{"formula": "O8SiTi3", "sg": "C2/m", "xc": "PBE", "remark": "doubtful", "computed smallest direct gap [eV]": 1.499}
{"formula": "cubic CoSe2", "case": "-1% uniaxial strain along [111]", "xc": "PBEsol", "volume [Å³ per atom]": 15.7, "experiment": "unstrained CoSe2 (Pa-3): volume 16.76 Å³/atom (diffraction)"}
{"formula": "Mg3Pb2SiCl18", "case": "sheet", "xc": "r2SCAN", "electron affinity [eV]": 6.27}
{"formula": "CoGe2Pd", "sg": "Pmm2", "xc": "MACE-MPA-0 (machine-learned potential)", "bulk modulus [GPa]": 124}
{"formula": "Hf3ZrO8", "sg": "I-42m", "xc": "PBE", "volume [Å³ per atom]": 11.3}
{"formula": "CsCl-type AuLi", "xc": "PBEsol+SOC", "density of states within about 0.2 eV of the Fermi level [states/eV per atom]": 0.224, "mean Fermi velocity [10⁵ m/s]": 11.39}
{"formula": "B4CuFe2Pt", "sg": "Pm", "xc": "PBEsol", "density of states within about 0.2 eV of the Fermi level [states/eV per atom]": 0.474, "spin polarisation near the Fermi level [%]": -3.97, "largest spin moment on one atom [μB]": 0.612}
{"formula": "cubic perovskite Cl3CsSn", "xc": "r2SCAN", "computed band gap [eV]": 1.02, "experiment": "band gap 2.83 eV (cubic perovskite, powder, 300 K, UV-visible diffuse reflectance)"}
{"formula": "Al2GaIn4P7", "sg": "R3m", "case": "-1% uniaxial strain along [0001]", "xc": "PBEsol", "mean transverse strain [%]": 0.234}
{"formula": "HfO6Pb2Ru", "sg": "Fm-3m", "xc": "SCAN", "remark": "doubtful: the run may have ended in a false, metastable or unconverged electronic or spin state", "net moment [μB per atom]": 0.00}
{"formula": "Al5CuIr", "sg": "P-6m2", "xc": "SevenNet-0 (machine-learned potential)", "energy of formation [eV per atom]": -0.28}
{"formula": "BSb2Sc", "sg": "P3m1", "xc": "LDA", "energy of formation [eV per atom]": 0.17}
{"formula": "Fe2GeO4", "sg": "Fd-3m", "xc": "PBEsol", "volume [Å³ per atom]": 10.4, "experiment": "volume 10.63 Å³/atom (diffraction)"}
{"formula": "C7GeSi4", "sg": "P-6", "xc": "PET-MAD-S 1.6+D3(BJ) (machine-learned potential)", "remark": "doubtful: it relaxed to a cell whose proportions differ from the given one's by over 8%", "bulk modulus [GPa]": 101}
{"formula": "Mn2O8WZr", "sg": "Amm2", "xc": "PBE", "largest spin moment on one atom [μB]": 2.998, "density of states within about 0.4 eV of the Fermi level [states/eV per atom]": 0.193, "spin polarisation near the Fermi level [%]": 99.81}
{"formula": "Al2IrTa", "sg": "I-4m2", "xc": "revTPSS", "density of states at the Fermi level [states/eV per atom]": 0.563, "mean Fermi velocity [10⁵ m/s]": 3.502}
{"formula": "alpha′-Ag3In", "xc": "PET-MAD-S 1.6 (machine-learned potential)", "volume [Å³ per atom]": 18.4, "experiment": "volume 17.79 Å³/atom (diffraction)"}
{"formula": "LaCuSTe", "sg": "P21/c", "case": "+1.5% biaxial strain in the (010) plane, other dimensions held", "xc": "PBE+D3", "mean electron mass [electron masses]": 0.28}
{"formula": "CNTi2", "sg": "R-3m", "xc": "PBE", "lattice constant a [Å]": 3.035, "lattice constant c [Å]": 29.75, "density [g/cm³]": 5.110, "mean distance to the nearest neighbour [Å]": 2.132, "shortest distance from N to its first shell of neighbours [Å]": 2.128, "longest distance from N to its first shell of neighbours [Å]": 2.170}
{"formula": "S", "sg": "P3221", "case": "at 3 GPa", "xc": "PBE+D3(BJ)", "lattice constant a [Å]": 3.949, "lattice constant c [Å]": 4.437, "density [g/cm³]": 2.665, "mean distance to the nearest neighbour [Å]": 2.083, "shortest distance from S to its first shell of neighbours [Å]": 2.083, "longest distance from S to its first shell of neighbours [Å]": 2.083, "experiment": "S (phase not stated) at ambient pressure: density 2 g/cm³ (293 K, lower of two allotrope values)"}
{"formula": "GeSeSnTe", "sg": "R3m", "xc": "LDA", "lowest optical phonon at the zone centre (negative if imaginary) [cm⁻¹]": 68.38}
{"formula": "AlCu2GaSe4", "sg": "P-3m1", "xc": "r2SCAN", "volume [Å³ per atom]": 22.3}
{"formula": "Ge2InSbTe5", "sg": "P3m1", "xc": "rev-vdW-DF2", "density of states within about 0.2 eV of the Fermi level [states/eV per atom]": 0.331}
{"formula": "AsGeSe", "case": "free-standing 2D crystal, +2% biaxial strain in its plane", "xc": "PBEsol", "mean distance to the nearest neighbour [Å]": 2.410, "height between the outermost atoms [Å]": 3.374, "shortest distance from Se to its first shell of neighbours [Å]": 2.376, "longest distance from Se to its first shell of neighbours [Å]": 2.394}